DFT results

As measured, CoS2 (Pa-3) has a volume of 14.16 Å³/atom (295 K, diffraction). CoS2 (Pnnm) was studied in r2SCAN+rVV10, where its average volume per atom equals 14 Å³/atom.

rhombohedral HfNbB$_4$ (R$\bar{3}$m) was studied in r²SCAN, where its average volume per atom equals 10 Å³/atom.